DFT results

Task: estimate the WC result for Cs3O4F (I4/mmm).
Answer: theoretical band gap Eg 0.00 eV

Task: estimate the DFT-PBEsol result for TaW7 (P4/mmm) (-1% biaxial strain in the (100) plane).
Answer: D(E) averaged from about 0.2 eV below to about 0.2 eV above EF 0.354 states/eV per atom, strain energy 5.792 meV atom⁻¹ and average of the two in-plane principal stresses (tension taken as positive) -5.876 GPa

Task: estimate the r2SCAN+D3(BJ)-ATM result for C6H5ClN2 (P-1).
Answer: cell volume per atom 11.4 Å³/atom
As measured, it has a volume of 12.61 Å³/atom (123 K, diffraction).

Task: estimate the DFT-PBEsol result for bcc W (uniaxial strain ∥ [110]: -0.5%).
Answer: D(E) averaged from about 0.2 eV below to about 0.2 eV above EF 0.460 states/eV per atom, average electron speed at the Fermi level 8.074 10⁵ m/s, strain energy 0.619 meV atom⁻¹ and uniaxial stress (tension positive) -2.141 GPa

Q: What does optB88-vdW give for TiSi3O8 (P2/m) (+1.5% biaxial strain in the (001) plane, other dimensions held)?
A: The theoretical band gap Eg is 1.21 eV.

Q: What does rVV10 give for Cu3Pd5 (P4/mmm) (+1.5% shear deformation between [100] and [001])?
A: The D(E) averaged from about 0.2 eV below to about 0.2 eV above EF is 1.093 states/eV per atom.

Task: estimate the r2SCAN+rVV10 result for Sn2Se3Te (R3m).
Answer: cell volume per atom 26.5 Å³/atom

Q: What does rVV10 give for C10H8N2O2S (P-1)?
A: The theoretical smallest direct gap is 2.011 eV.

Q: What does DFT-HSE06 give for Sn6CoLa (P4/mmm)?
A: The D(E) averaged from about 0.2 eV below to about 0.2 eV above EF is 0.555 states/eV per atom.

Q: What does DFT-PBEsol give for InCuLi2 (F-43m)?
A: The lowest optical-branch frequency at the BZ center (negative for an imaginary mode) is 140.3 cm^-1.

Q: What does DFT (LDA) give for TlBa2PCl2 (P-6m2) (under biaxial strain of +4.5% in the (0001) plane) (remark: doubtful: the gap is so narrow that the bands may be inverted)?
A: The direction-averaged hole mass mh (harmonic mean) is 0.794 m₀.

Task: estimate the DFT-r2SCAN result for Bi2CaGeO6 (R3) (constrained to the CaBi2NbO6 lattice).
Answer: strong-absorption edge at α = 10 × 10⁴ cm⁻¹ 3.397 eV, reflectivity at 589 nm 18.22 %, refractive index n (λ = 589 nm) 2.490, imaginary refractive index (589 nm) 0.000, refractive index n (λ = 193 nm) 2.029 and imaginary refractive index (193 nm) 1.764